PBEsol+D3(BJ) predicts that CdS (P42/mnm) has an atomic volume of 24.9 Å^3/atom. When CdS (F-43m) is measured, the volume is 24.81 Å³/atom (diffraction). r²SCAN predicts that monoclinic Ag3Al5 (Cm, no. 8) (+1% biaxial strain parallel to (001)) has an atomic volume of 16.5 Å^3/atom. HISS gives Pt5AgSe (P4/mmm) an atomic volume of 16.1 Å^3/atom. GGA-PBEsol predicts that trigonal CoAgCuAl5 (P3m1, no. 156) has an atomic volume of 14.8 Å^3/atom. PET-OMat-S (machine-learned potential) gives trigonal SrMg5P4 (P-3m1, no. 164) an atomic volume of 21.5 Å^3/atom. rev-vdW-DF2 gives orthorhombic Si3N (Cmmm, no. 65) an atomic volume of 32.9 Å^3/atom. vdW-DF2 gives GaSF (P3m1) (at 2 GPa) an atomic volume of 19.9 Å^3/atom. rVV10 predicts that C7H3F2As (P21/m) has an atomic volume of 13.1 Å^3/atom. r²SCAN predicts that Li2HfSSe2 (C2/m) has an atomic volume of 20.9 Å^3/atom. BEEF-vdW gives Cu3AsS4 (P-43m) (-0.8% biaxial strain in the (001) plane) an atomic volume of 19.1 Å^3/atom. In experiments on unstrained Cu3AsS4 (Pmn21), the volume is 18.27 Å³/atom (diffraction). LDA predicts that TlInSe (C2/m) (+0.5% biaxial strain in the (001) plane) has an atomic volume of 27.9 Å^3/atom. r²SCAN predicts that tetragonal Ir3Co4Rh (P4mm, no. 99) has an atomic volume of 12.6 Å^3/atom. SevenNet-l3i5 (machine-learned potential) predicts that CdZn3O4 (R-3m) has an atomic volume of 11.0 Å^3/atom. r2SCAN+rVV10 gives Cr2CdC (R3m) an atomic volume of 12.7 Å^3/atom. GGA-PBEsol predicts that beta-AgAlO2 (+0.5% biaxial strain parallel to (001)) has an atomic volume of 12.6 Å^3/atom. In the lab, unstrained AgAlO2 (Pna21) shows a volume of 12.73 Å³/atom (diffraction). rev-vdW-DF2 gives rhombohedral Hg4SnS3Te2 (R3m, no. 160) an atomic volume of 24.5 Å^3/atom.